{"compound": "potassium cyanide (KCN)", "space_group": "Pmmn, orthorhombic", "method": "r²SCAN", "cell parameter a [angstrom]": 4.200, "b [angstrom]": 6.082, "lattice parameter c [angstrom]": 5.302, "density [g cm⁻³]": 1.597, "average distance from each atom to its closest neighbor [angstrom]": 1.729, "experiment": "a = 4.192 Å (5 K, neutron powder diffraction, on the paper's own axes); KCN (Fm-3m): density 1520 kg/m³ (289 K)"}
{"compound": "Sc2O2Se", "space_group": "P-3m1, trigonal", "method": "vdW-DF3-opt2", "remark": "without LO-TO splitting", "highest phonon wavenumber at q = 0 (without LO–TO splitting) [1/cm]": 495}
{"compound": "RuZnGaAl", "space_group": "F-43m, cubic", "method": "r2SCAN+D3(BJ)-ATM", "DOS within ~0.2 eV of EF [states/eV per atom]": 0.470, "average electron speed at the Fermi level [10⁵ m/s]": 6.188}
{"compound": "In2Ga2AlAs5", "space_group": "I-4m2, tetragonal", "system": "-0.8% biaxial strain in the (001) plane", "method": "PBEsol", "lowest ω_opt(Γ) (< 0 if imaginary) [1/cm]": 45.13}
{"compound": "magnetite (Fe3O4)", "space_group": "Fd-3m", "method": "r2SCAN+rVV10", "computed electronic band gap [eV]": 0.00}
{"compound": "Ac3LuO6", "space_group": "Cm, monoclinic", "method": "r²SCAN", "formation energy per atom [eV per atom]": -3.59}
{"compound": "FePt2Sb", "space_group": "I4/mmm, tetragonal", "system": "on the lattice of FeRh2Sb", "method": "r²SCAN", "DOS within ~0.2 eV of EF [states/eV per atom]": 0.788, "average electron speed at the Fermi level [10⁵ m/s]": 3.414, "spin polarization near EF [%]": -16.25, "maximum local spin moment [μ_B]": 2.977}
{"compound": "Ni2PdPt3Sb6", "space_group": "R-3", "method": "r²SCAN", "cell volume per atom [Å^3/atom]": 19.6}
{"compound": "Bi2Te2O7", "space_group": "C2/m, monoclinic", "method": "HSE06", "computed lowest direct bandgap [eV]": 4.149, "hole effective mass (harmonic mean over directions) [m_0]": 1.245}
{"compound": "MgZn2Se3", "space_group": "Cm, monoclinic", "method": "optB88-vdW", "cell volume per atom [Å^3/atom]": 24.5}
{"compound": "MnRuBi4", "space_group": "P2/m", "method": "MACE-MPA-0 (machine-learned potential)", "remark": "not the ground state", "lowest ω_opt(Γ) (< 0 if imaginary) [1/cm]": 53.59}
{"compound": "Mg2SeTe", "space_group": "I-42d, tetragonal", "method": "BEEF-vdW", "formation energy per atom [eV per atom]": -1.08}